DFT results

| compound | symmetry | system | experiment | method | remark | result |
|---|---|---|---|---|---|---|
| AgLaN | P4/nmm, #129 | - | - | r2SCAN | - | enthalpy of formation -0.94 eV atom⁻¹ |
| 15R-SiC | R3m | - | electronic permittivity 6.52 (15R, in the basal plane, 300 K), refractive index 2.6968 (15R, at 589 nm, along c, prism minimum deflection); SiC (15-layer polytype, R3m): size of the birefringence 0.0474 (doped, at 584 nm, interference fringes in a prism) | PBEsol | - | wavenumber of the lowest-lying optical phonon at the Brillouin zone centre (negative if imaginary) 161.4 cm-1; mean clamped-ion dielectric constant 7.186; n_∞ (orientational average) 2.681; extraordinary minus ordinary refractive index 0.051 |
| indium monoselenide (InSe) | F4̄3m, #216 | - | - | TASK | - | DOS within ~0.2 eV of E_F 0.563 states/eV per atom; average v_F 4.940 10⁵ m/s |
| AgInMg₂S₄ | I4̄2m, #121 | - | - | r²SCAN+D4 | without LO-TO splitting | highest-frequency Γ mode without LO–TO splitting 351 cm-1 |
| AsO₆SbSr | P312, #149 | - | - | HSE06 | doubtful: it includes the strain energy of another functional's geometry | enthalpy of formation -1.86 eV atom⁻¹ |
| LaScAl2 | Fm-3m | - | - | r2SCAN | - | mass density 4.240 g/cm³; average distance from each atom to its closest neighbor 3.116 Å; cell parameter a 7.195 Å; mean bond length between the Al site and its 8 nearest neighbours 3.116 Å |
| aluminum nitride (AlN) | P4₂/mnm, #136 | under uniaxial strain of -3% in the [110] direction | - | PET-MAD-S 1.6 (machine-learned potential) | - | elastic strain energy 9.260 meV/atom; tension-positive uniaxial stress -9.097 GPa |
| AlNbNi | F4̄3m, #216 | - | - | RPA@r²SCAN | - | enthalpy of formation -0.34 eV atom⁻¹ |
| NiSn | P63/mmc | -0.75% uniaxial strain along [0001] | - | PBEsol | - | wavenumber of the lowest-lying optical phonon at the Brillouin zone centre (negative if imaginary) 138.9 cm-1 |
| Fe₂NiPd | Cmmm, #65 | - | - | EAM (force field) | - | K_0 149 GPa |
| AlAs₂In₃P₂ | Amm2, #38 | under uniaxial strain of +1% in the [001] direction | - | HSE06 | - | computed lowest direct band-gap energy E_dir 1.247 eV; elastic strain energy 0.516 meV/atom; tension-positive uniaxial stress 0.654 GPa |
| MnNi₅ | Cmmm, #65 | under +3.38% shear between [100] and [010] | - | HISS | doubtful | elastic strain energy -28.63 meV/atom; τ 0.186 GPa |